compound	symmetry	case	method	cell volume per atom [Å^3/atom]	experiment
LiBiSe2	I41/amd, no. 141	-	r2SCAN meta-GGA	24.5	-
YB2C2	P4/mbm, no. 127	-	r2SCAN meta-GGA	10.2	-
YNi2B2	C2/c, no. 15	-	r2SCAN+rVV10	11.9	-
ScAuAl	Pnma, no. 62	spin-restricted	r2SCAN meta-GGA	18.5	-
EuNi2Ge2	I4/mmm, no. 139	-	r2SCAN meta-GGA	16.9	-
Li2Ta3Os2Al	Pn-3m, no. 224	-	DFT (PBE)	15.3	-
BiOBr	C2/m, no. 12	-	DFT (PBE)	24.1	BiOBr (P4/nmm): volume 20.64 Å³/atom (diffraction)
orthorhombic Bi2SiO5	Cmc21, no. 36	-	DFT (PBE)	14.6	-
K2V3O5	Cm	-	r2SCAN+U	11.9	-
Pb(OH)2	Fdd2, no. 43	-	DFT (PBE)	13.9	-
Hf2Ni2Sn	Ama2	-	r2SCAN meta-GGA	17.8	-
La2Zr3Si4	P21/c, no. 14	-	r2SCAN meta-GGA	21.8	-
RbIn2NbSe6	P1, no. 1	-	r2SCAN+rVV10	30.8	-
LiV2F6	P42/mnm	-	r2SCAN meta-GGA	11.2	-
Cs5PdP2	Cmcm, no. 63	-	r2SCAN meta-GGA	60.7	-
BaYCo4P4	P4/mmm, no. 123	-	r2SCAN meta-GGA	15.9	-